First-principles data

[PW91] HfSn2Se6, 2D sheet, strained +1.5% along both in-plane axes: computed bandgap = 0.4 eV
[LDA] VMoSe3Te (P3m1, #156) (remark: doubtful: it includes the strain energy of another functional's geometry): enthalpy of formation = -0.6 eV atom⁻¹
[GFN1-xTB (tight binding)] NbW2MoS8 (P3m1, #156), biaxially strained by +2% in the (0001) plane, cell otherwise fixed: near-Fermi-level density of states (DOS, window half-width ≈ 0.4 eV) = 0.257 states/eV per atom, strain-induced change in total energy = 8.638 meV per atom, mean in-plane stress σ_∥ (positive = tensile) = 3.833 GPa
[MACE-MPA-0 (machine-learned potential)] SrPbTi2O6 (Pmm2): volume per atom = 13 Å³ per atom
[PBE] half-Heusler DyPtBi, (001) biaxial strain, ε = -0.75%: volume per atom = 26 Å³ per atom
[PBE+D3(BJ)] SnSi5C6 (P31m, #157): hole effective mass m_h* harmonically averaged over directions = 0.681 m_e
[HSE06@PBE] K2PdCl4 (P4/mmm, #123): computed smallest valence-to-conduction band gap at the same k-point = 3.137 eV; vs measured: optical gap 1.83 eV (single crystal, 8 K, optical absorption)
[B3LYP] CdCl2-type NiCl2 (R-3m, #166): computed bandgap = 3.9 eV; vs measured: band gap 4.7 eV (single crystal, 100 K, photoconductivity)